First-principles data

With PW91, we obtain for LaPdBiSb (P4/nmm) a mean atomic volume of 27 Å³/atom.

With SevenNet-l3i5+D3(BJ) (machine-learned potential), we obtain for NbTa3O10 (Pm, #6) (at 5 GPa) a mean atomic volume of 14 Å³/atom.

With PET-MAD-S 1.6 (machine-learned potential), we obtain for Pb3Si (P3m1, #156) a mean atomic volume of 36 Å³/atom.

With PBE, we obtain for MoCoNiSi6 (I4mm) a mean atomic volume of 14 Å³/atom.

Calculations on CdMgSn2O6 (R3) with PBE+D3 yield a mean atomic volume of 12 Å³/atom.

With PBE, we obtain for NbIr2RuO8 (Cmm2, #35) (+1.6% uniaxial strain along [001]) a mean atomic volume of 11 Å³/atom.

With r2SCAN, we obtain for Sc2YN3 (P-3m1, #164) a mean atomic volume of 12 Å³/atom.

Calculations on KO3Br (R3m, #160) (-2% biaxial strain in the (0001) plane) with PBEsol+D3 (remark: doubtful: it relaxed to a cell whose proportions differ from the given one's by over 8%) yield a mean atomic volume of 15 Å³/atom. In experiments on unstrained KO3Br (R3m), the volume is 16.95 Å³/atom (diffraction).

Calculations on Al4Se3S (P3m1) (+3% biaxial strain in the (0001) plane) with PBE+D3(BJ) yield a mean atomic volume of 25 Å³/atom.

Calculations on GeSi2 (P3m1) (+2% uniaxial strain along [0001]) with PBEsol yield a mean atomic volume of 21 Å³/atom.

Calculations on yttrium chromite (YCrO3) (Pnma, #62) (spins ferromagnetic) with PBE yield a mean atomic volume of 11 Å³/atom.

With PBE+D3(BJ), we obtain for InS (C2/m) (+1% biaxial strain in the (001) plane) a mean atomic volume of 23 Å³/atom. Measurements on unstrained InS (Pnnm) find a volume of 23.29 Å³/atom (diffraction).

Calculations on GeSnO2 (P4mm, #99) with rev-vdW-DF2 yield a mean atomic volume of 16 Å³/atom.

With SevenNet-l3i5 (machine-learned potential), we obtain for WGe (Pmma) a mean atomic volume of 15 Å³/atom.

With r2SCAN, we obtain for AlSb (R-3m) (at 4 GPa) a mean atomic volume of 21 Å³/atom. In experiments on AlSb (F-43m) at ambient pressure, the volume is 28.86 Å³/atom (diffraction).

With PBE+D3(BJ), we obtain for Nb2WMoS8 (Cm) (-1.5% uniaxial strain along [001]) a mean atomic volume of 18 Å³/atom.